Calculated properties

CrB-type CaSi (space group Cmcm), (100) surface, 9.0 Å film by PBEsol → average nearest-neighbor distance ⟨dNN⟩ 2.715 Å, vertical distance between the film's topmost and bottommost nuclei 6.858 Å, minimum interatomic distance 2.357 Å
tetragonal sodium niobate (space group P4/mbm, #127) by MACE-MPA-0+D3(BJ) (machine-learned potential) → volume per atom 12.2 Å³ per atom; vs lab value: NaNbO3 (Pbcm): volume = 11.88 Å³/atom (diffraction)
AgBr₂Na (space group R-3m, #166), Se_Br center, 1 out of 14 by PBEsol → net spin magnetisation per cell 1 μ_B, maximum spin magnetic moment on a single atom 0.217 μ_B
Pt₆STe₅ (space group Cm, #8), (0 1 0) facet, 17.5 Å thick film by PBEsol → surface energy per unit area 1.04 J/m²